Calculated properties

According to HSE06, Sc2GeS4 in C2/m has a calculated lowest direct band-gap energy E_dir of 1.635 eV.
At the HSE06 level, HfThBr8 in I-4m2 (lattice parameters set to HfThCl8 values) shows a calculated lowest direct band-gap energy E_dir of 3.668 eV.
According to r²SCAN+D3(BJ), tetragonal zinc diphosphide (-2.25% axial strain in the [001] direction) has a calculated lowest direct band-gap energy E_dir of 1.537 eV. In experiments on unstrained ZnP2 (P41212), the smallest direct gap is 2.46 eV (optical spectra).
At the HSE06 level, BeCN2 in I-4m2 (P = 2.5 GPa) shows a calculated lowest direct band-gap energy E_dir of 5.515 eV.
At the HSE06 level, YWN3 in Pm ((001)-plane biaxial strain: +2.4%) shows a calculated lowest direct band-gap energy E_dir of 1.766 eV.
At the PBEsol level, Ag2AlAsS4 in P1 (+2.4% biaxial strain parallel to (001), zero out-of-plane strain) shows a calculated lowest direct band-gap energy E_dir of 1.402 eV.
At the GW (G0W0@r²SCAN) level, Mg5CdZn2O8 in P4/mmm (P = 5 GPa) shows a calculated lowest direct band-gap energy E_dir of 5.062 eV.
According to HSE06, Rb3ScBr6 in R-3 has a calculated lowest direct band-gap energy E_dir of 4.949 eV.
At the M06-SX level, BeZnGe2N4 in I-4 shows a calculated lowest direct band-gap energy E_dir of 4.338 eV.
At the HSE06 level, BeZnTe2 in P3m1 ((0001)-plane biaxial strain: -0.75%) shows a calculated lowest direct band-gap energy E_dir of 2.801 eV.
At the DD-r²SCANH level, AlO in Imm2 (on the lattice of GaO) shows a calculated lowest direct band-gap energy E_dir of 4.581 eV.
According to HISS, ordered Sn0.2Ge0.4Si0.4 in R3m has a calculated lowest direct band-gap energy E_dir of 0.865 eV.
According to GW (G0W0@r²SCAN), digallium triselenide in I41md has a calculated lowest direct band-gap energy E_dir of 3.206 eV. When Ga2Se3 (α, sphalerite, F-43m) is measured, the smallest direct gap is 2.1 eV.
At the HSE06 level, ordered Sn0.25Si0.75 in R3m (+1.6% biaxial strain parallel to (0001), zero out-of-plane strain) shows a calculated lowest direct band-gap energy E_dir of 0.799 eV.
According to HSE06+D3, stannic bromide in P-43m (lattice parameters set to SnCl4 values) has a calculated lowest direct band-gap energy E_dir of 3.056 eV.
According to HSE06+D3(BJ), ZrTeHBr in R3m has a calculated lowest direct band-gap energy E_dir of 2.395 eV.
According to HSE06, barium platinate in Cmcm has a calculated lowest direct band-gap energy E_dir of 2.532 eV.
According to r²SCAN+D3(BJ), BiInSb2S6 in R3m has a calculated lowest direct band-gap energy E_dir of 0.896 eV.
According to PBE0-1/3, Mg2SnPbS2Se2 in Cm has a calculated lowest direct band-gap energy E_dir of 2.952 eV.
At the CAM-B3LYP level, MgBi2O6 in P42/mnm (+0.5% biaxial strain in the (001) plane) shows a calculated lowest direct band-gap energy E_dir of 3.995 eV. As measured, unstrained MgBi2O6 (P42/mnm) has a band gap of 1.8 eV (powder, optical band gap).
At the HSE06 level, In3Al2P3As2 in R3m (at 1.5 GPa) shows a calculated lowest direct band-gap energy E_dir of 1.552 eV.
At the revPBE0 level, ZrSn2O6 in P-31m shows a calculated lowest direct band-gap energy E_dir of 5.819 eV.
According to PBEsol, ordered In0.6Al0.4P in I-4m2 has a calculated lowest direct band-gap energy E_dir of 1.197 eV. As measured, In0.6Al0.4P (alloy, P63mc) has a band gap of 2.23 eV (nanostructure, 300 K, photoluminescence).
According to HSE06, Al2Ga2NAs3 in Cm has a calculated lowest direct band-gap energy E_dir of 0.261 eV.